Calculated properties

compound & symmetry & method & result & experiment \\
\hline
ZnY3Te & #12 & r²SCAN+rVV10 & orbital-resolved DOS at E_F for Y 4d (eV⁻¹ per Y atom) 0.71; orbital-resolved DOS at E_F for Zn 3d (eV⁻¹ per Zn atom) 0.013; orbital-resolved DOS at E_F for Te 5s (eV⁻¹ per Te atom) 0.009; orbital-resolved DOS at E_F for Te 5p (eV⁻¹ per Te atom) 0.043 & - \\
RhCo2V & #123 & r2SCAN & 450 nm reflectance 69 %; 550 nm reflectance 69 %; 633 nm reflectance 67 %; 650 nm reflectance 67 % & - \\
PdCo & #51 & r2SCAN & on-site magnetic moment m_Co 2.22 μB; on-site magnetic moment m_Pd 0.35 μB & PdCo (alloy, Fm-3m): ordered moment = 0.35 μB (for Pd, neutron diffuse scattering); PdCo (phase not stated): ordered moment = 2 μB (for Co, neutron diffraction) \\
CePtGa & Pnma & r2SCAN & N(E_F) with SOC 1.11 per eV per atom & - \\
ZnInAlTe4 & I-4 & HSE06 & calculated band gap 1.87 eV & - \\
Mo2Nb4Ti3 & #12 & r2SCAN & shear modulus G 36.5 GPa; tensile modulus 102 GPa; Poisson coefficient 0.40; density 7.66 g/cc; K 162 GPa; A_U 1.0 & - \\
Pd8ZnP2 & C2/m & r2SCAN & density of states at the Fermi level 0.32 per eV per atom & - \\
NdLa3O4Se3 & #38 & r2SCAN & electron effective mass m* 0.32 m_e & - \\
ZnNb8 & #139 & r2SCAN & shortest Nb–Zn distance 2.81 Å; shortest Nb–Nb distance 2.82 Å & - \\
Sc2La2SrO7 & #139 & r2SCAN & shear modulus G 75.9 GPa; tensile modulus 194 GPa; Poisson coefficient 0.28; density 5.52 g/cc; K 148 GPa; A_U 0.05 & - \\
Li2Fe5P4O16 & #2 & r²SCAN+U & largest local spin moment inside an integration sphere 3.47 μB & - \\
VLiCs2F6 & #12 & r²SCAN+U & Curie–Weiss temperature -0.60 K & - \\
GaPd2Gd & #62 & r2SCAN & density of states at the Fermi level 0.52 per eV per atom & - \\
Co11TiZr & #44 & r2SCAN & worst-axis resistivity scaling figure of merit ρ_0 × λ 19.1 ×10⁻¹⁶ Ω m²; transport spin polarisation 55 % & - \\
Co2SrAsP & #107 & r2SCAN & wavelength of the reflectance dip 410 nm; reflectivity at the dip 30 % & - \\
SnRhBa & #14 & r2SCAN & density of states at the Fermi level 0.51 per eV per atom & - \\